1. Co₄Fe₃Ni in P-4m2, #115, at 3 GPa: DFT-r2SCAN volume per atom 11.0 Å³/atom
2. V₂CoSn in Immm, #71, lattice fixed to that of V₂CoGa: DFT-r2SCAN density of states N(E) averaged over approximately EF ± 0.2 eV 0.705 states/eV per atom, average band velocity magnitude at EF 3.190 10⁵ m/s
3. WRuCu in I4mm, #107: RPA@r2SCAN ΔEf 0.20 eV/atom
4. cubic CaRuO₃ in Pm-3m, #221: r2SCAN+rVV10 volume per atom 11.7 Å³/atom; vs experiment: CaRuO3 (Pnma): volume 11.29 Å³/atom (diffraction)
5. TiTa₂SiC₄ in R3m, #160: DFT-PBEsol ΔEf -0.40 eV/atom
6. SrTl₂P₂ in P6₃/mmc, #194: DFT-PBEsol calculated electronic band gap 0.00 eV
7. δ-Al₃Ni₂, sheared by +1.5% between the [1-100] and [0001] axes: rSCAN calculated electronic band gap 0.00 eV
8. C₃H₃IO₂ in Cmce, #64, at 1 GPa: vdW-DF-cx electron band mass 1.95 m₀